the (112̄0) Sc₃AlO₆ surface (R3̄, No. 148) was studied in r2SCAN+rVV10, where its specific surface energy equals 1.86 J/m2. SrCaSi (Pnma, No. 62) was studied in optB86b-vdW, where its magnetic moment per atom equals 0.00 μB per atom. ScGaO3 (P63cm) was studied in Boltzmann equation in r2SCAN, where its r2SCAN BTE coherent share of κ_lat at room temperature equals 6.24 %, its lattice thermal conductivity anisotropy ratio κ_max/κ_min at room temperature (BTE, r2SCAN) equals 1.04, its lattice thermal conductivity along the least conductive direction at room temperature (BTE, r2SCAN) equals 12.78 W m-1 K-1, its mean fractional phonon linewidth at room temperature from r²SCAN Boltzmann transport calculations equals 1.74 % and its r2SCAN direction-averaged lattice thermal conductivity κL at room temperature equals 12.9 W m-1 K-1. Within r2SCAN+U, RbMnIO₆ (P312, No. 149) is found to have a cell volume per atom of 15.7 A^3/atom. LaMnFeSi2 (I-4m2) was studied in DFT (r2SCAN), where its mass per unit volume equals 5.74 g/cm^3, its decomposition energy ΔEd (compound minus competing phases) equals 24 meV per atom, its cohesive energy equals 4.78 eV atom⁻¹ and its N(EF) equals 0.20 per eV per atom. Si₈Te₇S (R3m, No. 160) was studied in r2SCAN+rVV10 (remark: without scattering by electrons), where its BTE-calculated LTC along the a axis at room temperature using r2SCAN equals 3.12 W m-1 K-1, its b-axis κl at room temperature obtained by solving the BTE with the r²SCAN functional equals 3.12 W m-1 K-1, its lattice thermal conductivity along the c axis at room temperature (BTE, r2SCAN) equals 2.48 W m-1 K-1, its average lattice thermal conductivity κL at room temperature without isotope scattering (Boltzmann transport equation, r2SCAN) equals 2.93 W m-1 K-1 and its r2SCAN Boltzmann-transport lattice thermal conductivity κl along the best-conducting direction at room temperature equals 3.12 W m-1 K-1. Within first-order quasi-harmonic phonons in HSE06 (with r2SCAN's k-mesh correction), ZnAs (Pbca) is found to have a HSE06 equilibrium volume at room temperature with phonon contributions of 19.91 A^3/atom and an absolute ratio of negative- to positive-Grüneisen mode contributions to thermal expansion at room temperature (HSE06) of 0.00 %. Experimentally, it has a volume of 19.49 Å³/atom (300 K, diffraction). HfNbInC (P3̄m1, No. 164) was studied in DFT (r2SCAN), where its cell volume per atom equals 16.7 A^3/atom. Within r2SCAN+rVV10, the (100) thiogallate-type cadmium aluminum selenide surface is found to have a specific surface energy of 0.68 J/m2. magnesium metaborate (MgB₂O₄) (C2/c, No. 15) was studied in r2SCAN, of the electrons alone, at long wavelengths, where its optical anisotropy Δn equals 0.038 and its refractive index equals 1.692. As measured, MgB2O4 (phase not stated) has a refractive index of 1.66 (at 589 nm, greatest principal value). Within DFT (r2SCAN), cubic perovskite calcium tin oxide is found to have an incompressibility of 172 GPa. Experimentally, CaSnO3 (Pnma) has a bulk modulus of 163 GPa. CoSn (P6/mmm, No. 191) was studied in DFT (r2SCAN), where its maximum on-site magnetic moment equals 1.11 μ_B, its saturation magnetic polarisation Js equals 0.00 T, its Fermi-level spin polarization magnitude equals 0.00 % and its min(E_non-FM) − EFM equals -27 meV per magnetic atom. Au₂GaAlO₄ (P3̄m1, No. 164) (temperature: 300, mass of: Au, mass: 107.9) was studied in Boltzmann equation in r2SCAN, with Au's mass set to 107.9, where its coherence fraction κC/(κP + κC) at room temperature from r2SCAN BTE calculations with one element's mass modified equals 1.00 %, its four-phonon contribution to the total scattering rate of heat-carrying phonons at room temperature with one element's mass modified (BTE, r2SCAN) equals 10.0 %, its Λ50 at room temperature (phonon BTE, r2SCAN, mass of one element changed) equals 44.9 nm, its a-axis lattice thermal conductivity κ_lat at room temperature with mass substitution on one element (r2SCAN, phonon BTE) equals 26.46 W m-1 K-1, its r2SCAN lattice thermal conductivity κ_lat in the b direction at room temperature from the Boltzmann transport equation with one element's mass altered equals 26.46 W m-1 K-1 and its κL along c at room temperature (r2SCAN BTE, mass of one atomic species changed) equals 26.44 W m-1 K-1. rubidium tetraperoxoniobate (Rb₃Nb(O₂)₄) (I4̄2m, No. 121) was studied in crystal optics for second-harmonic generation (r2SCAN's bands, shifted to HSE06's gap), where its refractive-index anisotropy at 1064 nm equals 0.000. Within linear response in r2SCAN, ZrTi₂Ga₄ (I4/mmm, No. 139) is found to have an electron-phonon coupling strength of 0.44. Within r2SCAN0, Ag₂GaBS₄ (I4̄, No. 82) is found to have a magnetic moment per atom of 0.00 μB per atom. Within Boltzmann equation in the hybrid HSE06, chalcopyrite copper indium telluride (temperature: 300) is found to have an average κL at room temperature (HSE06, BTE) of 6.87 W m-1 K-1, a phonon thermal conductivity κph at room temperature in the direction of poorest heat conduction, calculated with HSE06 of 6.80 W m-1 K-1, an anisotropy factor κ_lat(max)/κ_lat(min) at room temperature from the BTE with the HSE06 hybrid functional of 1.03, a HSE06-BTE average phonon linewidth normalized by frequency at room temperature of 1.41 % and a wave-like tunneling fraction of κL at room temperature from the Boltzmann transport equation with HSE06 of 1.66 %. When CuInTe2 (I-42d) is measured, the thermal conductivity is 5.5 W/(m K) (polycrystal, 300 K). Ti₄N₅ (I4/m, No. 87) (double counting: following, bands: r2scan, kelvin: 600, wavelength: 5000) was studied in r2SCAN+DMFT at 600 K with a U on the anions, paramagnetic, from the conductivity under 0.5 eV, where its plasma energy ħω_p from σ1(ω) below 0.5 eV in dynamical mean-field theory equals 3.46 eV. Within DFT (r2SCAN), CaGeN (P4/nmm, No. 129) (remark: without scattering by electrons; metallic, and in good metals electrons carry most of the heat; the lattice part leaves out scattering by electrons, so may be too high) is found to have a κe (Wiedemann–Franz, 300 K) of 34.00 W m-1 K-1, a BTE-calculated LTC along the a axis at room temperature using r2SCAN of 5.97 W m-1 K-1, a b-axis κl at room temperature obtained by solving the BTE with the r²SCAN functional of 5.97 W m-1 K-1, a lattice thermal conductivity along the c axis at room temperature (BTE, r2SCAN) of 6.73 W m-1 K-1, an average lattice thermal conductivity κL at room temperature without isotope scattering (Boltzmann transport equation, r2SCAN) of 6.49 W m-1 K-1 and a r2SCAN Boltzmann-transport lattice thermal conductivity κl along the best-conducting direction at room temperature of 6.73 W m-1 K-1. Within DFT (r2SCAN), the (30-31) surface of Ru3Os (P63/mmc) is found to have a WF of 4.94 eV. CaZrN₂ (R3̄m, No. 166) was studied in an optimally tuned hybrid with spin-orbit coupling, where its computed E_gap equals 1.24 eV. the (211) A15 Zr₃Au surface (Pm3̄n, No. 223) was studied in DFT (r2SCAN), where its WF equals 3.62 eV. Within DFT (r2SCAN), Hf₂Ag (I4/mmm, No. 139) is found to have a magnetic moment per atom of 0.00 μB per atom. Y₆IrO₁₂ (R3̄, No. 148) was studied in Meep, on r2SCAN with the gap of HSE06, where its extinction ratio of the wire-grid polariser at a wavelength of 193 nm equals 13.6 dB and its pass-axis transmittance of the wire grid at 193 nm equals 40 %.